GFN1-xTB (tight binding) predicts that B3P2As (Pmm2) (at 16 GPa) has a volume of 11.4 Å³ per atom. HSE06+D3(BJ) predicts that Hf₄ZrSSe₉ (P3m1, #156) has a volume of 23.5 Å³ per atom. SevenNet-l3i5 (machine-learned potential) gives Nb₂SeS (Fmm2, #42) a volume of 17.3 Å³ per atom. PBEsol predicts that iridium oxide (IrO₂) (Pa3̄, #205) (under an applied pressure of 20 GPa) has a volume of 9.1 Å³ per atom. In experiments on IrO2 (P42/mnm) at ambient pressure, the volume is 10.68 Å³/atom (diffraction).